First-principles data

Ca2CuO3 [Immm] by HSE06+D3 -> site-resolved spin magnetic moment of Cu 0.64 μ_B [experiment: ordered moment 0.1 μB (for Cu, approximate value)]
chalcocyanite (CuSO₄) by AM05 -> site-resolved spin magnetic moment of Cu 0.52 μ_B [experiment: ordered moment 1 μB (powder, for Cu, neutron diffraction)]
CuSiO₃·H₂O dioptase by HSE06+D3 -> site-resolved spin magnetic moment of Cu 0.78 μ_B
inverse spinel CuFe₂O₄ [Imma, no. 74] by r2SCAN+D4 -> site-resolved spin magnetic moment of Cu 0.61 μ_B, site-resolved spin magnetic moment of Fe 3.80 μ_B
monoclinic CuO by LDA -> site-resolved spin magnetic moment of Cu 0.00 μ_B [experiment: ordered moment 0.68 μB (monoclinic tenorite, AF1 collinear AFM phase, for Cu, neutron diffraction)]
trippkeite (CuAs₂O₄) by B3LYP -> site-resolved spin magnetic moment of Cu 0.73 μ_B
Cs₂CuCl₄ [Pnma, no. 62] by vdW-DF2 -> site-resolved spin magnetic moment of Cu 0.50 μ_B
CuCd(SeO₃)₂ [P2₁/c, no. 14] by BLYP (remark: it relaxed far from the starting structure) -> site-resolved spin magnetic moment of Cu 0.58 μ_B
Er-211 (BaEr₂CuO₅) by PBEsol (remark: 4f moments left out) -> site-resolved spin magnetic moment of Cu 0.53 μ_B
BaCuB₂O₅ [C2, no. 5] by r2SCANh -> site-resolved spin magnetic moment of Cu 0.72 μ_B
Tl₂Ba₂CaCu₂O₈ [I4/mmm, no. 139] by optB86b-vdW -> site-resolved spin magnetic moment of Cu 0.00 μ_B
Y-124 (Ba₂YCu₄O₈) by revPBE+D3 -> site-resolved spin magnetic moment of Cu 0.00 μ_B
tolbachite (CuCl₂) by r2SCAN0 -> site-resolved spin magnetic moment of Cu 0.70 μ_B [experiment: ordered moment 0.5 μB (for Cu, at 2 K, by neutron diffraction, on a powder)]
green phase BaHo₂CuO₅ by r2SCANh (remark: 4f moments left out) -> site-resolved spin magnetic moment of Cu 0.68 μ_B
Ba₂CuTeO₆ [C2/m, no. 12] by revPBE+D3 -> site-resolved spin magnetic moment of Cu 0.54 μ_B
Cu₂O(SO₄) [C2/m, no. 12] by PBE0 -> site-resolved spin magnetic moment of Cu 0.75 μ_B [experiment: ordered moment 0.86 μB (monoclinic dolerophanite, for Cu, 1.5 K, neutron powder diffraction)]
green phase BaY₂CuO₅ by RPBE -> site-resolved spin magnetic moment of Cu 0.55 μ_B [experiment: ordered moment 0.55 μB (orthorhombic Pnma, for Cu, neutron diffraction)]
CuAl2O4 [Fd-3m] by r2SCAN+D4 -> site-resolved spin magnetic moment of Cu 0.69 μ_B
T′-Nd₂CuO₄ [I4/mmm, no. 139] by MS2 (remark: 4f moments left out) -> site-resolved spin magnetic moment of Cu 0.54 μ_B [experiment: ordered moment 0.46 μB (for Cu, neutron scattering)]
triclinic CuWO₄ [P1̄, no. 2] by r2SCANh -> site-resolved spin magnetic moment of Cu 0.74 μ_B [experiment: ordered moment 0.67 μB (triclinic cuproscheelite, for Cu)]
CuHg(SeO₃)₂ [P2₁/c, no. 14] by r2SCANh -> site-resolved spin magnetic moment of Cu 0.73 μ_B
Rb₂CuCl₄ [Cmce, no. 64] by LDA -> site-resolved spin magnetic moment of Cu 0.19 μ_B